When monoclinic GeS in #11 is calculated with LDA (remark: doubtful: it relaxed to a cell whose proportions differ from the given one's by over 8%), the volume is 18.6 Å³ per atom. In experiments on GeS (Pnma), the volume is 20.48 Å³/atom (diffraction). When orthorhombic Zr$_{2}$Ga$_{3}$ in #63 is calculated with HSE06, the elastic Debye temperature is 403.4 K. When tetragonal Cd$_{2}$Zn$_{3}$Se$_{5}$ in #119 (+3.6% biaxial strain in the (001) plane) is calculated with r2SCAN+D3(BJ), the hole mass (harmonic mean over directions) is 0.290 m_e, the energy relative to the unstrained cell is 11.43 meV/atom and the mean in-plane stress, positive in tension is 1.996 GPa. When W3MoO12 in I4mm (+2% biaxial strain in the (110) plane) is calculated with PBE0, the theoretical band gap is 2.13 eV. When tetragonal Al$_{2}$GeSe in #122 is calculated with r2SCAN, the theoretical band gap is 1.54 eV. When triclinic C$_{4}$H$_{5}$BrClN$_{3}$ in #2 (+4.5% biaxial strain in the (001) plane) is calculated with HSE06+D3, the theoretical smallest direct gap is 3.741 eV, the energy relative to the unstrained cell is 1.081 meV/atom and the mean in-plane stress, positive in tension is 0.441 GPa. When tetragonal CaNi$_{2}$AlSi in #119 is calculated with BEEF-vdW, the formation energy is -0.45 eV per atom. When NiZnAs in P4/nmm is calculated with PET-OMat-S (machine-learned potential), the bulk modulus is 103 GPa. When cubic RuSn$_{2}$ in #225 is calculated with vdW-DF-C09, the bulk modulus is 113 GPa. When monoclinic Mg$_{2}$GeO$_{4}$ in #12 is calculated with PBEsol, the transverse speed of sound in a polycrystal is 3.966 km/s and the elastic Debye temperature is 613.2 K. Experimentally, Mg2GeO4 (Pnma) has a transverse speed of sound of 4.22 km/s (polycrystal, 98.3% dense, 293 K, ultrasonic). When tetragonal MoPt$_{4}$ in #139 is calculated with PBEsol+D3(BJ)-ATM, the density of states within about 0.2 eV of the Fermi level is 0.981 states/eV per atom. When WVSe4 in Cmm2 is calculated with r2SCAN+rVV10, the formation energy is -0.68 eV per atom. We ran BEEF-vdW on rhombohedral Mn$_{12}$Si$_{5}$ in #155 (remark: doubtful: it includes the strain energy of another functional's geometry) and found that its formation energy is -0.26 eV per atom. We ran r2SCAN on Hf3Zr3CoBi2 in P-62m and found that its volume is 21.6 Å³ per atom. When tetragonal K$_{2}$SeCl$_{4}$I$_{2}$ in #139 is calculated with DD-RSH-CAM, the theoretical band gap is 2.62 eV. When rhombohedral Ga$_{6}$AlP$_{6}$As in #160 is calculated with SevenNet-0+D3(BJ) (machine-learned potential) (remark: without LO-TO splitting), the highest zone-center phonon is 392 cm⁻¹. We ran CHGNet 0.3.0 (machine-learned potential) on delafossite ScCuO2 in R-3m (+3% biaxial strain in the (0001) plane) and found that its energy relative to the unstrained cell is 12.56 meV/atom and its mean in-plane stress, positive in tension is 4.800 GPa. When orthorhombic GeBi$_{2}$S$_{2}$Te$_{2}$ in #25 is calculated with PET-OMat-S (machine-learned potential), the formation energy is -0.11 eV per atom. When InGa2Al2P5 in I-4m2 is calculated with PBEsol, the lattice constant a is 3.914 Å, the lattice constant c is 27.73 Å, the density is 3.621 g/cm³, the mean distance to the nearest neighbour is 2.383 Å, the shortest distance from Al to its first shell of neighbours is 2.374 Å and the longest distance from Al to its first shell of neighbours is 2.377 Å. We ran r2SCAN on triclinic SrSbVO$_{5}$ in #2 (-3% biaxial strain in the (100) plane, other dimensions held) and found that its electron effective mass is 2.51 electron masses. When AlB2-type TiB2 in P6/mmm (+2.4% uniaxial strain along [11-20]) is calculated with BLYP, the volume is 9.0 Å³ per atom. In the lab, unstrained TiB2 (P6/mmm) shows a volume of 8.55 Å³/atom (diffraction). When monoclinic Sr$_{2}$LuBiO$_{6}$ in #12 (-0.8% biaxial strain in the (010) plane) is calculated with PBEsol, the energy relative to the unstrained cell is 1.776 meV/atom and the mean in-plane stress, positive in tension is -2.246 GPa. When orthorhombic Sr$_{4}$Ag$_{3}$Ga in #25 is calculated with r2SCAN+SOC, the density of states within about 0.2 eV of the Fermi level is 0.639 states/eV per atom. When tetragonal BaSrO$_{2}$ in #123 is calculated with PBEsol, the theoretical smallest direct gap is 2.057 eV.